PbTiF6 (Fm-3m) by PBEsol → volume 20 Å³/atom
Ca3Bi2 (R-3) by r2SCAN → volume 35 Å³/atom
ordered Ge0.2Si0.8 (I-4m2), pressure: 1 GPa by MS1 → volume 20 Å³/atom
SrRh2Ge2 (I4/mmm) by LAK → volume 20 Å³/atom
Nb2RuMo4 (R3m) by SevenNet-l3i5 (machine-learned potential) → volume 16 Å³/atom
wurtzite-derived Zn2PN3 by PET-OMat-S (machine-learned potential) → volume 11 Å³/atom
LaRuSn3 (I4mm) by vdW-DF-cx → volume 25 Å³/atom; vs experiment: LaRuSn3 (Pm-3n): volume 23.34 Å³/atom (diffraction)
MgCd4Se2Te3 (I-4m2) by HISS → volume 32 Å³/atom